DFT results

compound; method; computed energy gap [eV]; measured
α-lithium iridate; PBE0; 2.3; band gap 0.34 eV (optical conductivity onset)